Simulation summary

| compound | symmetry | case | theory | remark | result | experimental value |
|---|---|---|---|---|---|---|
| NbW₃S₂Se₆ | No. 44 | neutral Se-on-S antisite defect, 24-atom supercell, referenced to the pure elements | HSE06+D3(BJ) | doubtful: it includes the strain energy of another functional's geometry | formation energy 0.42 eV | - |
| RbNiBr₃ | No. 194 | (101̄0) surface, d_slab = 12.5 Å | r2SCAN meta-GGA | not the ground state | net magnetic moment 0.40 μB/atom | - |
| CaMg₆VO₈ | No. 123 | neutral vacant Mg site (site 1 of 3), 32-atom supercell, referenced to the pure elements | SCAN+rVV10 | doubtful: it includes the strain energy of another functional's geometry | formation energy 5.48 eV | - |
| ordered InP₀.₅As₀.₅ | No. 29 | (1 0 0) surface, d_slab = 10.9 Å | HSE06 hybrid DFT | - | electron affinity 4.22 eV | - |
| BaZn₂Si₂ | No. 139 | (1 0 0) surface, d_slab = 8.9 Å | DFT (PBEsol) | - | density of states within about 0.2 eV of the Fermi level 0.291 states/eV per atom | - |
| ordered Mg₀.₅Zn₁.₅AgF₅ | No. 8 | - | PET-MAD-S 1.6 (machine-learned potential) | - | transverse speed of sound in a polycrystal 2.087 km/s; elastic Debye temperature 299.7 K | - |
| tetragonal BiOBr | P4/nmm | - | r2SCAN+rVV10 | - | calculated smallest direct gap 2.888 eV | smallest direct gap 3.0 eV (293 K, optical absorption) |
| Rb2CuVS4 | Fddd | - | HSE06 hybrid DFT | - | volume 27.6 Å³/atom | volume 26.55 Å³/atom (293 K, diffraction) |
| L21 MnFe₂Si | - | Be substituting for Mn, 1 of 8 replaced | HSE06 hybrid DFT | doubtful: the cell isn't fully relaxed | density of states within about 0.4 eV of the Fermi level 0.389 states/eV per atom; spin polarisation near the Fermi level -52.64 %; net spin moment of the cell 64.52 μB; largest spin moment on one atom 3.748 μB | - |
| Ni₂CuAl | No. 47 | (1 1 0) surface, d_slab = 4.1 Å | r2SCAN meta-GGA | - | mean distance to the nearest neighbour 2.400 Å; distance between the film's outermost nuclei 2.370 Å; shortest distance between two atoms 2.396 Å | - |
| NbAu₂ | No. 191 | vanadium substituting for Nb, 1 of 9 replaced | DFT-LDA | - | density of states within about 0.4 eV of the Fermi level 0.459 states/eV per atom; spin polarisation near the Fermi level 9.26 %; largest spin moment on one atom 0.741 μB | - |
| Sc₃Pd₂NiSn₃ | No. 189 | neutral interstitial Sc, calculated in a cell of 27 atoms | r2SCAN+SOC | - | density of states within about 0.4 eV of the Fermi level 0.445 states/eV per atom | - |
| InGaSe₃ | No. 36 | two-dimensional crystal, 1L nanosheet | r2SCAN+rVV10 | - | electron affinity 4.64 eV | - |
| VAgAl₂ | No. 123 | - | r2SCAN+D3(BJ)-ATM | - | formation energy -0.16 eV/atom | - |
| CaNi₂In₂ | No. 139 | - | DFT (PBEsol) | - | elastic constant C33 111.0 GPa; elastic constant C44 23.80 GPa; Poisson's ratio (Hill average) 0.367; longitudinal speed of sound in a polycrystal 4.183 km/s; transverse speed of sound in a polycrystal 1.920 km/s; elastic Debye temperature 240.2 K | - |
| La₂CuO₄ | No. 64 | In substituting for Cu, 1 of 4 replaced | HSE06 hybrid DFT | - | density of states within about 0.4 eV of the Fermi level 0.060 states/eV per atom | - |
| L21 Ni₂MnSn | - | (1 1 0) surface, d_slab = 6.3 Å | r2SCAN meta-GGA | - | density of states within about 0.2 eV of the Fermi level 0.460 states/eV per atom; spin polarisation near the Fermi level -22.34 %; largest spin moment on one atom 4.037 μB | - |
| PdAuBi₄ | No. 14 | (0 1 0) surface, d_slab = 10.2 Å | HSE06 hybrid DFT | - | work function 4.09 eV | - |
| ScPd₇As₂ | No. 139 | (1 0 0) surface, d_slab = 6.0 Å | HISS | - | work function 4.40 eV | - |
| Cu2GeS3 | Imm2 | Te substituting for S (next to 2 Cu and 2 Ge), 1 in 15 | DFT (PBEsol) | - | substitution energy 0.85 eV | - |
| K2PdTe2 | Immm | - | DFT (PBEsol) | doubtful | hole mass (harmonic mean over directions) 0.455 m_e | - |
| Pt₂Pd₉Cu | No. 123 | neutral Cu-on-Pt antisite defect, 48-atom supercell, referenced to the pure elements | r2SCAN meta-GGA | - | formation energy -0.09 eV | - |
| Ti₃Se | No. 82 | (1 1 0) surface, d_slab = 14.2 Å | r2SCAN+SOC | - | surface energy 1.56 J/m2 | - |
| α-Sr₂CrO₄ | No. 139 | (0 0 1) surface, d_slab = 6.3 Å | r2SCAN meta-GGA | - | mean distance to the nearest neighbour 2.120 Å; distance between the film's outermost nuclei 3.920 Å; shortest distance between two atoms 1.893 Å | - |